AgCd2InS4 in I-42m, In on Cd's site; r2SCAN+rVV10 with HSE06 band edges; (+1/0) CTL above the VBM: 1.74 eV; (+1/0) CTL below the CBM: 0.02 eV
bixbyite yttria, Zr_Y–Ca_Y center; HSE; (+1/0) CTL above the VBM: 0.40 eV; (+1/0) CTL below the CBM: 5.26 eV; (0/-1) CTL above the VBM: 5.42 eV; (0/-1) CTL below the CBM: 0.24 eV; (-1/-2) CTL above the VBM: 5.57 eV; (-1/-2) CTL below the CBM: 0.09 eV
Bi6ZnO15P2 in C2, V_Zn; r2SCAN with HSE06 band edges; unpaired electron count at charge +2: 2; unpaired electron count at charge +1: 1; unpaired electron count at charge 0: 0.00; unpaired electron count at charge -2: 0.00
AlSc3O in Cmcm, (010) surface plane, terminated by a half-occupied layer of O, with Sc beneath; r²SCAN; electron work function: 3.19 eV
SnV2O7 in Pa-3; r²SCAN; distance between the nearest vanadium and oxygen atoms: 1.68 angstrom; distance between the nearest tin and oxygen atoms: 2.03 angstrom
hexagonal rubidium antimonide in P6_3/mmc, V_Rb, site 4f at 1/3 2/3 0.58, in the growth that favours it most; r2SCAN+rVV10 with HSE06 band edges (remark: further charges may be stable); ΔH_f (E_F = E_VBM + E_g/2): 0.65 eV
NaPO3NH3 (monosodium phosphoramidate) in P6_3, H_i; DD-RSH-CAM; (+1/-1) CTL above the VBM: 6.32 eV; (+1/-1) CTL below the CBM: 3.67 eV
LaRu0.5Pt1.5 in Fd-3m, random alloy; r²SCAN; ΔE_f: -0.93 eV atom⁻¹
LiNb0.75Ta0.25O3 in R3c, random alloy; HSE; computed band gap in the presence of spin-orbit coupling: 5.02 eV; computed smallest direct gap: 5.11 eV; computed E_g bowing factor: 0.58 eV; bowing parameter b (with SOC): 0.49 eV; vs measured: undoped LiNb0.75Ta0.25O3 (alloy, R3c): band gap 4.1 eV (diffuse reflectance)
SrSb2 in P21/m; r2SCAN+rVV10; shortest Sb–Sb distance: 2.90 angstrom; distance between the nearest strontium and antimony atoms: 3.39 angstrom
Na2(NH3)2B12H12 in P-3m1, (01-11) surface, ending in half a plane of H over half a plane of H and H2B, from the bulk band edges; HSE; ionisation energy: 7.94 eV
ZrO2 (zirconium dioxide), diffusion of the Ti_Zr-V_Zr complex, monoclinic, charge state -4; r²SCAN (remark: this method missed its lab check); E_mig for diffusion along [0 0 1]: 2.28 eV
TaSnO3 in C2, V_Sn, site 2a at 0 0.33 0; r2SCAN with HSE06 band edges (remark: further charges may be stable; From another starting structure this defect rearranged the whole cell, so a lower form exists, its energies are upper limits, and its levels may be wrong); (+2/+1) CTL above the VBM: 0.06 eV; (+2/+1) CTL below the CBM: 0.00 eV; (+1/0) CTL above the VBM: 0.06 eV; (+1/0) CTL below the CBM: 0.00 eV
Pd2MgLa2 in P4/mbm, (110) surface plane, La-terminated, with 2 Mg beneath; r²SCAN; electron work function: 2.86 eV
Ga2BaGe2O8 in P2_1/c, Ga_Ge, site 4e at 0.06 0.08 0.74; r2SCAN with HSE06 band edges (remark: further charges may be stable); unpaired electron count at charge 0: 1; unpaired electron count at charge -1: 0.00
Ti2La2SiO9 in C2/m; r2SCAN with HSE06 band edges (remark: only lower bounds); p-type pinning level above the valence band edge: 1.71 eV; n-type doping limit below the CBM: -0.40 eV
Cu3NdBa2O6 in P4/mmm, neutral V_Cu, site 2h at 0.5 0.5 0.14, Cu-rich; r²SCAN; E_f (unrelaxed): 2.74 eV; change in total magnetic moment excluding 4f moments: 0.6 μB
Sn4RuMg in I4/mcm, (001) surface plane, terminated by a half-occupied layer of Mg, with 2 Sn beneath; r²SCAN; electron work function: 3.70 eV
RhAlO3 in P6_3/mmc, (0001) surface plane, terminated by a half-occupied layer of AlO, with O beneath, from the bulk band edges; HSE; ionisation energy: 7.19 eV
BiPS4 (bismuth thiophosphate) in Ibca, S_Bi, site 8e at 0 0.25 0.11; r2SCAN+rVV10 with HSE06 band edges (remark: further charges may be stable); (+1/-1) CTL above the VBM: 0.66 eV; (+1/-1) CTL below the CBM: 1.62 eV
rhombohedral AlBiO3 in R3c, V_O; r2SCAN with HSE06 band edges; zero-phonon line for hole capture in charge state 0: 2.83 eV; E_rel (h⁺ capture at q = 0): 0.92 eV; average vibrational quantum for hole capture by a center of charge 0: 46 meV; lower-bound estimate of the Huang–Rhys parameter S for hole trapping in charge state 0: 19.7; classical energy barrier for hole capture by multiphonon emission at charge 0: 0.99 eV; photoluminescence peak energy for radiative recombination of a valence-band hole with the defect in charge state 0: 1.91 eV
ZrS2 in R-3m, Nb on Zr's site; r2SCAN+rVV10 with HSE06 band edges; zero-phonon line for hole capture in charge state 0: 1.03 eV; E_rel (h⁺ capture at q = 0): 0.30 eV; average vibrational quantum for hole capture by a center of charge 0: 33 meV; lower-bound estimate of the Huang–Rhys parameter S for hole trapping in charge state 0: 9.0; classical energy barrier for hole capture by multiphonon emission at charge 0: 0.45 eV; photoluminescence peak energy for radiative recombination of a valence-band hole with the defect in charge state 0: 0.73 eV
ordered Mg0.5Cd0.5O in Cm, Li_Mg, site 2a at 0 0 0; HSE; (+1/0) CTL above the VBM: 0.56 eV; (+1/0) CTL below the CBM: 1.86 eV; (0/-1) CTL above the VBM: 0.60 eV; (0/-1) CTL below the CBM: 1.82 eV
rock-salt barium selenide in Fm-3m, interstitial Ba (Ba_i) diffusion, ion charge: 2, path: the easiest; HSE06 on a learned potential's paths; diffusion energy barrier: 0.88 eV
Sn2O(SO4) (tin(II) oxysulfate) in P-42_1c, In_Sn, site 8e at 0.02 0.29 0.76; r2SCAN with HSE06 band edges; zero-phonon line for electron capture in charge state 0: 2.89 eV; Franck-Condon shift d_FC for capture of an electron by a center of charge 0: 1.57 eV; mean phonon energy E_ph for capture of an electron by the 0 charge state: 50 meV; classical energy barrier to non-radiative electron capture by the defect in charge state 0: 0.28 eV; free-to-bound emission peak (radiative electron capture, initial q = 0): 1.33 eV; spectral width of the emission at T = 300 K (e⁻ capture, initial q = 0): 0.76 eV
BaNO3Cl in Pnma, F_O, site 8d at 0.07 0.55 0.35; HSE (remark: further charges may be stable); (+1/0) CTL above the VBM: 1.42 eV; (+1/0) CTL below the CBM: 3.47 eV; (0/-1) CTL above the VBM: 1.96 eV; (0/-1) CTL below the CBM: 2.93 eV
AgNb3O8 in Ibam, interstitial Nb; HSE (remark: further charges may be stable); (+5/+4) CTL above the VBM: 2.15 eV; (+5/+4) CTL below the CBM: 0.89 eV; (+4/+3) CTL above the VBM: 2.46 eV; (+4/+3) CTL below the CBM: 0.58 eV; (+3/+2) CTL above the VBM: 2.47 eV; (+3/+2) CTL below the CBM: 0.57 eV
C12H14O16Zn3 (zinc citrate dihydrate) in P-1, (001) surface plane, HO-terminated, with O beneath, from the bulk band edges; HSE; ionisation energy: 7.95 eV
In4Mg4Sr3 in Immm, (100) surface plane, In4Mg4Sr3-terminated, with In4Mg4Sr3 beneath; r²SCAN; electron work function: 3.49 eV
cubic gallium(III) arsenide, V_Ga–Zn_Ga center; HSE (remark: Zn_Ga–v_Ga can rearrange into a lower defect); (-2/-3) CTL above the VBM: 0.72 eV; (-2/-3) CTL below the CBM: 0.63 eV; (-3/-4) CTL above the VBM: 1.19 eV; (-3/-4) CTL below the CBM: 0.16 eV
TiCuIn in Cmcm, (010) surface, ending in TiIn over Cu; r²SCAN; directionally averaged tensile surface stress: 2.6 N/m
AgTaS3 in Cmcm, (011) surface, ending in S over S; r²SCAN; outward shift δz of outer S atoms with respect to mid-slab: -0.10 angstrom